{"compound": "ordered Ta₀.₅Nb₀.₅Al₃", "space_group": "P4/mmm", "system": "neutral niobium antisite on the tantalum site, 32-atom cell", "method": "GGA-PBE", "mean outward shift of the defect site's first shell of neighbours [Å]": 0.001, "largest shift of a host atom [Å]": 0.003}
{"compound": "SnMoS₄", "space_group": "Pmmn", "system": "2D sheet, 1 layer", "method": "PBE+D3(BJ)", "density of states within about 0.2 eV of the Fermi level [states/eV per atom]": 0.355}
{"compound": "rock-salt sodium iodide", "observed": "band gap = 5.9 eV (at an uncertain temperature)", "method": "DFT-LDA", "computed widest gap near the Fermi level [eV]": 3.428, "computed gap between filled and empty levels [eV]": 3.428}
{"compound": "ordered Ga₀.₈Al₀.₂Bi", "space_group": "Imm2", "method": "GGA-PBE", "remark": "doubtful", "density of states within about 0.2 eV of the Fermi level [states/eV per atom]": 0.066}